DFT results

Compound	Symmetry	System	experiment	Theory	Atomic volume [Å³ per atom]
simple cubic bismuth	Pm-3m, no. 221	-	Bi (R-3m): volume = 35.38 Å³/atom (diffraction)	PET-MAD-S 1.6 (machine-learned potential)	34
Ga2PAs	P3m1, no. 156	-	-	PET-OMat-S (machine-learned potential)	22
RbLaAsCl	R3m	-	-	GGA-PBE	35
Ni3Fe4 intermetallic	C2/m, no. 12	-	-	PET-OMat-S (machine-learned potential)	12
alpha-zirconium	P63/mmc, no. 194	+1% biaxial strain parallel to (10-10)	unstrained Zr (P63/mmc): volume = 23.28 Å³/atom (diffraction)	MACE-MPA-0 (machine-learned potential)	24
VAl5 intermetallic	R-3c, no. 167	+1% biaxial strain parallel to (0001)	-	GGA-PBE	16
GaAlP2 (gallium aluminum phosphide)	P3m1, no. 156	-	-	PBE+D3(BJ)	20
LuAgNF	R3m, no. 160	-	-	PBE+D3(BJ)	15
InGa2AsSb2	I-4m2	+0.5% uniaxial strain along [100]	-	SevenNet-l3i5+D3(BJ) (machine-learned potential)	29
TiSi2O6	C222, no. 21	C222-type order, 67% pairs of dissimilar atoms	-	GGA-PBE	16
Ni5In4Sn intermetallic	Cm, no. 8	-	-	GGA-PBEsol	16
theta-alumina	C2/m, no. 12	-4.5% biaxial strain parallel to (001)	unstrained Al2O3 (C2/m): volume = 9.37 Å³/atom (diffraction)	LDA	9
Ba2TiSnO6 (barium titanium tin oxide)	P4/mmm, no. 123	+1.5% strain applied along the [110] axis	-	r²SCAN	14
Si2GeO6	C2, no. 5	-	-	SevenNet-0 (machine-learned potential)	14
cubic germanium monosulfide	Fm-3m, no. 225	-	GeS (Pnma): volume = 20.48 Å³/atom (diffraction)	LDA	18
Sn5S2Se2Te	Imm2, no. 44	+0.75% biaxial strain parallel to (010)	-	GGA-PBEsol	27